First-principles data

Q: What does MACE-MPA-0 (machine-learned potential) give for NaTa2O5 (No. 65)?
A: The bulk modulus B is 175 GPa.

When unstrained TiO2 (rutile, P42/mnm) is measured, the bulk modulus is 206 GPa.
Q: What does PET-OMat-S (machine-learned potential) give for TiO2 (No. 136) (in the SnO2 lattice)?
A: The bulk modulus B is 78 GPa.

Task: estimate the DFT (PBEsol) result for Sc3LuN (No. 221).
Answer: bulk modulus B 86 GPa

Experimentally, C (Fd-3m) has a bulk modulus of 443 GPa (diamond).
Task: estimate the rev-vdW-DF2 result for cubic diamond (C).
Answer: bulk modulus B 435 GPa

In the lab, AlSb (F-43m) shows a bulk modulus of 59.2 GPa.
Q: What does DFT-LDA give for NaCl-type AlSb?
A: The bulk modulus B is 70 GPa.

Task: estimate the PET-OMAD-S+D3(BJ) (machine-learned potential) result for In2AlAs3 (No. 20).
Answer: bulk modulus B 62 GPa

When SnTe (Fm-3m) is measured, the bulk modulus is 37.8 GPa (isotropic average of measured elastic constants).
Task: estimate the DFT (PBEsol) result for CsCl-type SnTe.
Answer: bulk modulus B 51 GPa

Q: What does DFT (PBE) give for HgMgS2 (P3m1)?
A: The bulk modulus B is 53 GPa.